First-principles data

- Sc8AlInBi2N4 in Imm2, +2% biaxial strain in the (001) plane: HSE06 electronic density of states near the Fermi level (within about 0.4 eV) 0.398 states/eV per atom
- Sc2Ni9Ga in P4/mmm, (001)-plane biaxial strain: +2.4%: HSE06 (remark: doubtful: the cells may be in different spin or electronic states, so their differences needn't come from the stated change) electronic density of states near the Fermi level (within about 0.4 eV) 0.259 states/eV per atom, spin polarization near the Fermi level -35.22 %, largest on-site spin moment 0.778 μ_B, strain energy E_s 3.275 meV/atom, average in-plane stress (tensile positive) 4.441 GPa
- Magnéli phase V9O17, +1.5% (001) biaxial strain, out-of-plane dimension fixed: PBEsol electronic density of states near the Fermi level (within about 0.4 eV) 0.545 states/eV per atom, spin polarization near the Fermi level 76.77 %, largest on-site spin moment 1.095 μ_B
- Fe3Pd5 in Cmmm, non-spin-polarized: r2SCAN electronic density of states near the Fermi level (within about 0.4 eV) 2.066 states/eV per atom, total energy with respect to the ferromagnetically initialised solution 1865 meV per Fe atom
- Zr2RhCo in R-3m: r2SCAN electronic density of states near the Fermi level (within about 0.4 eV) 0.674 states/eV per atom, largest on-site spin moment 1.587 μ_B
- Hf8GaN4 in I4/m: r2SCAN electronic density of states near the Fermi level (within about 0.4 eV) 0.420 states/eV per atom
- Ba3CaRu2Se9 in P-3m1: PBEsol electronic density of states near the Fermi level (within about 0.4 eV) 0.823 states/eV per atom
- Ag4SiCSe6 in Pm: OFR2 electronic density of states near the Fermi level (within about 0.4 eV) 0.107 states/eV per atom
- TaW3S5Te3 in P3m1: r²SCAN+D3(BJ) electronic density of states near the Fermi level (within about 0.4 eV) 0.210 states/eV per atom
- AuBi2F8 in C2/m: WC electronic density of states near the Fermi level (within about 0.4 eV) 0.140 states/eV per atom
- YNi4B in P6/mmm, external pressure of 7.5 GPa: vdW-DF2 electronic density of states near the Fermi level (within about 0.4 eV) 0.530 states/eV per atom
- BaAg2CuF8 in I-4, external pressure of 15 GPa: vdW-DF-C09 (remark: doubtful: the run may have ended in a false, metastable or unconverged electronic or spin state) electronic density of states near the Fermi level (within about 0.4 eV) 0.366 states/eV per atom, largest on-site spin moment 0.000 μ_B
- TaNbW2Co8 in P3m1: LAK electronic density of states near the Fermi level (within about 0.4 eV) 1.339 states/eV per atom
- NbCo5 in Cmmm, no spin: AM05 electronic density of states near the Fermi level (within about 0.4 eV) 1.616 states/eV per atom
- ZrTaCSn in P-3m1: r2SCAN electronic density of states near the Fermi level (within about 0.4 eV) 0.370 states/eV per atom
- TaMoS2Te2 in P3m1: LDA electronic density of states near the Fermi level (within about 0.4 eV) 0.515 states/eV per atom
- InGeTe2 in P4/mmm: WC electronic density of states near the Fermi level (within about 0.4 eV) 0.402 states/eV per atom
- MoAsP in P2/c, cell parameters taken from NbAsP: PBEsol electronic density of states near the Fermi level (within about 0.4 eV) 0.427 states/eV per atom
- LaMn2Si2C in P4/mmm, spins alternating (001) planes: r2SCAN electronic density of states near the Fermi level (within about 0.4 eV) 0.440 states/eV per atom, largest on-site spin moment 2.402 μ_B
- ZrTi5N8 in Cmmm, cell parameters taken from ZrTi5O8: r2SCAN electronic density of states near the Fermi level (within about 0.4 eV) 0.291 states/eV per atom
- CoAl2 in Fddd, cell parameters taken from CoCd2: BEEF-vdW electronic density of states near the Fermi level (within about 0.4 eV) 0.818 states/eV per atom, spin polarization near the Fermi level -38.57 %, largest on-site spin moment 0.561 μ_B
- NbAu6Ni in P4/mmm: PBEsol (remark: doubtful: two programs disagree under PBEsol) electronic density of states near the Fermi level (within about 0.4 eV) 1.080 states/eV per atom, largest on-site spin moment 0.650 μ_B
- Fe14CoCd in Cmmm: r2SCAN electronic density of states near the Fermi level (within about 0.4 eV) 0.627 states/eV per atom, spin polarization near the Fermi level -59.94 %, largest on-site spin moment 2.789 μ_B
- NaCl-type CoN: r2SCAN electronic density of states near the Fermi level (within about 0.4 eV) 0.926 states/eV per atom
- CaEu2Al6Ge6 in P-31m: PBEsol electronic density of states near the Fermi level (within about 0.4 eV) 1.062 states/eV per atom, spin polarization near the Fermi level 87.11 %, largest on-site spin moment 6.511 μ_B
- Pt5SSe4Te5 in P3m1: rSCAN electronic density of states near the Fermi level (within about 0.4 eV) 0.344 states/eV per atom
- V3IrRh in I4mm: PBEsol electronic density of states near the Fermi level (within about 0.4 eV) 0.986 states/eV per atom, total-energy difference E − E(ordered Cmmm) 2.134 meV/atom
- NbRu3O8 in C2/m, (001)-plane biaxial strain: -1%: r2SCAN electronic density of states near the Fermi level (within about 0.4 eV) 0.670 states/eV per atom, strain energy E_s 1.785 meV/atom, average in-plane stress (tensile positive) -2.339 GPa
- Fe2Co9Pd in P3m1, +2% uniaxial strain along [0001]: MS-PBEl electronic density of states near the Fermi level (within about 0.4 eV) 0.755 states/eV per atom, spin polarization near the Fermi level -58.94 %, largest on-site spin moment 2.735 μ_B
- PuO in R-3m: PBEsol (remark: doubtful) electronic density of states near the Fermi level (within about 0.4 eV) 1.660 states/eV per atom
- USb2 in P4/nmm, +1.5% uniaxial strain along [100]: PBEsol electronic density of states near the Fermi level (within about 0.4 eV) 2.138 states/eV per atom, largest on-site spin moment 1.825 μ_B, strain energy E_s 0.831 meV/atom, uniaxial normal stress (compression negative) 0.752 GPa; vs experiment: unstrained USb2 (P4/nmm): ordered moment = 1.88 μB (for U)
- GaSb in Pa-3, (111)-plane biaxial strain: +1.6%: MS1 electronic density of states near the Fermi level (within about 0.4 eV) 0.182 states/eV per atom